B6As5Sb (space group Pm, no. 6) (-3% biaxial strain parallel to (100), zero out-of-plane strain) was studied in TASK, where its mh* (harmonic average over directions) equals 0.197 m₀.
Within PBEsol+SOC, Ba2CoZnO2S2 (space group P3m1, no. 156) is found to have a largest on-site spin moment of 2.339 Bohr magnetons and a largest orbital moment magnitude on any atom of 0.169 Bohr magnetons.
FeGa4Al (space group I4/mcm, no. 140) (ε_[110] = +3%, uniaxial) was studied in WC, where its DOS near EF (about ±0.4 eV) equals 0.596 states/eV per atom, its spin polarization near the Fermi level equals -15.76 % and its largest on-site spin moment equals 0.467 Bohr magnetons.
Within SevenNet-l3i5 (machine-learned potential), Hf2Mn3Fe (space group R-3m, no. 166) is found to have an elastic stiffness c44 of 29.95 GPa, a Poisson's ratio from the Hill-averaged bulk and shear moduli of 0.402, a longitudinal sound speed in the polycrystalline material of 4.202 km s⁻¹, a speed of sound (shear waves, polycrystal) of 1.700 km s⁻¹ and an elastic Debye temperature θD of 235.9 K.
Measurements on InP0.6As0.4 (alloy, F-43m) find a band gap of 0.93 eV (film, 4 K, photoluminescence). ordered InP0.6As0.4 (space group C2, no. 5) was studied in PBEsol+D3(BJ) (remark: doubtful: the gap is so narrow that the bands may be crossed or inverted), where its calculated minimum direct band gap equals 0.108 eV.
Hf4MgC2As (space group P-6m2, no. 187) (ε_[0001] = +1.6%, uniaxial) was studied in vdW-DF-C09, where its DOS near EF (about ±0.2 eV) equals 0.599 states/eV per atom.
ordered W0.5Mo0.5S1.25Te0.75 (space group P3m1, no. 156) (ε_[11-20] = -1.6%, uniaxial) was studied in HSE06+D3(BJ), where its calculated minimum direct band gap equals 1.051 eV.
HfSe2 (space group R-3m, no. 166) was studied in r2SCAN+rVV10, where its cell volume per atom equals 25.8 A^3/atom.
BaLaNiRuO6 (space group I-4, no. 82) was studied in GGA-PBEsol (remark: doubtful: a missing or small moment may come from starting with too little spin, or none), where its net magnetic moment μ equals 0.17 μB/atom.
Within LDA, Cs2AlF6 (space group P-3m1, no. 164) (at 15 GPa) is found to have a cell volume per atom of 12.5 A^3/atom.
K3MnZn2F9 (space group P63/mmc) was studied in PBE+U, where its cell volume per atom equals 15.2 A^3/atom.
Measurements on unstrained SiS2 (I-42d) find a volume of 21.34 Å³/atom (diffraction). HP1-SiS2 (ε_[001] = -3.6%, uniaxial) was studied in BEEF-vdW, where its cell volume per atom equals 24.9 A^3/atom.
Ag12NiIn3 (space group P4/mmm, no. 123) was studied in SevenNet-l3i5 (machine-learned potential), where its lowest zone-center optical phonon frequency (negative if imaginary) equals 24.71 cm-1.
Within HLE17, LaCo (space group P63/mmc) (+0.5% biaxial strain in the (0001) plane) (remark: doubtful) is found to have a net magnetic moment μ of 0.11 μB/atom.
Within r²SCAN, ordered Cu2HgSn0.5Ge0.5Se4 (space group Amm2, no. 38) (strained +2.25% in shear between [010] and [100]) (remark: doubtful: the differences between the cells may be largely numerical noise or rounding) is found to have a d_min(Se–first shell) of 2.410 Å.
Experimentally, ZrS3 (P21/m) at ambient pressure has a hole mass of 0.87 m_e (along b, nano-ARPES). Experimentally, ZrS3 (ZrSe3 type, P21/m) at ambient pressure has a smallest direct gap of 2.57 eV (single crystal, E perpendicular to b, optical absorption). ZrS3 (space group Cmcm) (at 1.5 GPa) was studied in HSE06+D3, where its calculated minimum direct band gap equals 1.778 eV and its mh* (harmonic average over directions) equals 0.971 m₀.
Within rVV10, VSn2S6 (space group C2/m, no. 12) (remark: without LO-TO splitting) is found to have an ω_max(Γ) of 306 cm-1.
Within HSE06, ScHfTaO6 (space group P-31c, no. 163) (-1.5% biaxial strain parallel to (0001)) is found to have an a of 5.179 Å, a cell length c of 9.214 Å, a theoretical density of 7.766 g cm⁻³, a nearest-neighbor distance averaged over all atoms of 2.006 Å, a d_min(Ta–first shell) of 1.978 Å and a longest Ta–neighbour distance in the first coordination sphere of 1.978 Å.
Rh4Co2In2BC (space group I4/mmm, no. 139) was studied in rMGGAC, where its net magnetic moment μ equals 0.28 μB/atom.
Rb2GeBr2I2 (space group I4/mmm) (+2% biaxial strain in the (001) plane) was studied in GGA-PBEsol, where its cell volume per atom equals 39.3 A^3/atom.
Within PET-OMat-S (machine-learned potential), Cr3Au5 (space group Cmmm) (-1.5% biaxial strain in the (001) plane) (remark: not the ground state) is found to have a cell volume per atom of 17.0 A^3/atom.
Within MVS, Hf4AuGeC2 (space group P-6m2, no. 187) (+1.5% biaxial strain parallel to (0001)) is found to have a DOS near EF (about ±0.2 eV) of 0.418 states/eV per atom.
zinc-blende BeSe (space group F-43m, no. 216) (-3% biaxial strain parallel to (111)) was studied in TASK, where its CBM effective mass equals 0.33 m₀.
Within LDA, ZrGe2 (space group P6222) is found to have a DOS near EF (about ±0.2 eV) of 0.435 states/eV per atom.
Within HSE06, ordered Ga0.25Al0.75P0.5As0.5 (space group Amm2, no. 38) is found to have an a of 3.945 Å, a lattice constant b of 7.886 Å, a cell length c of 11.15 Å, a theoretical density of 3.470 g cm⁻³, a nearest-neighbor distance averaged over all atoms of 2.401 Å and a d_min(Ga–first shell) of 2.393 Å.
TaNb3Fe8 (space group R3m) (spins ferromagnetic) was studied in HSE06, where its cell volume per atom equals 14.4 A^3/atom.
ZnHfO3 (space group Amm2, no. 38) was studied in HSE06, where its cell volume per atom equals 17.0 A^3/atom.
HgInPTe (space group R3m) was studied in SOGGA (remark: without LO-TO splitting), where its ω_max(Γ) equals 294 cm-1.
Within PBEsol+DMFT, Pb2CoTeO6 (space group R-3, no. 148) (ε_[0001] = +3.6%, uniaxial) is found to have a calculated bandgap energy of 2.21 eV.
Experiment gives NbC (Fm-3m) a volume of 11.16 Å³/atom (diffraction). rock-salt NbC was studied in GGA-PBEsol, where its cell volume per atom equals 11.0 A^3/atom.
Experiment gives CsMnCl3 (Pm-3m) a = 5.111 Å (CsMnCl3 III (cubic perovskite), high-pressure form). Experiment gives CsMnCl3 (CsMnCl3 I (rhombohedral, 9-layer), R-3m) a density of 3.48 g/cm³ (immersion). CsMnCl3 (space group Pm-3m, no. 221) was studied in HSE06, where its a equals 5.133 Å, its theoretical density equals 3.613 g cm⁻³ and its nearest-neighbor distance averaged over all atoms equals 2.779 Å.
CrV2CN2 (space group Fmmm, no. 69) (+1% biaxial strain parallel to (001)) was studied in HSE06, where its calculated bandgap energy equals 0.00 eV.